First-principles data

TiPtS2Se2 (P2/m) by PBE (remark: doubtful: it includes the strain energy of another functional's geometry) → formation energy from the elements -0.70 eV atom⁻¹
tetragonal PbSn₄Te₅ (I4/mmm) by LDA → formation energy from the elements -0.32 eV atom⁻¹
GeSi2 (Imm2) by SevenNet-l3i5 (machine-learned potential) → formation energy from the elements 0.01 eV atom⁻¹
monoclinic MgCdCl₂Br₂ (Cm) by PET-OMat-S+D3(BJ) (machine-learned potential) → formation energy from the elements -1.59 eV atom⁻¹
triclinic NaWOH₃ (P-1) by WC → formation energy from the elements -0.53 eV atom⁻¹
LuSiGeNbO8 (I-4m2) by SevenNet-l3i5 (machine-learned potential) → formation energy from the elements -2.60 eV atom⁻¹
AlBP2 (Amm2) by r²SCAN+rVV10 (remark: doubtful: it includes the strain energy of another functional's geometry) → formation energy from the elements 0.10 eV atom⁻¹
orthorhombic TiAlN₂ (Pmmn) by PBE (remark: doubtful: it includes the strain energy of another functional's geometry) → formation energy from the elements -1.45 eV atom⁻¹
monoclinic W₂Mo₂S₃Te₅ (Pm) by PBE (remark: doubtful: it includes the strain energy of another functional's geometry) → formation energy from the elements -0.37 eV atom⁻¹
gamma-trisilicon tetranitride by PBEsol → formation energy from the elements -1.14 eV atom⁻¹ [experimental value: formation enthalpy -776 kJ/mol (powder, oxide melt drop solution calorimetry)]
tetragonal Hf₂Zr₂TiN₅ (I4mm) by LDA → formation energy from the elements -2.17 eV atom⁻¹
orthorhombic NbIrSi (Pnma) by PET-OMAD-S (machine-learned potential) → formation energy from the elements -0.90 eV atom⁻¹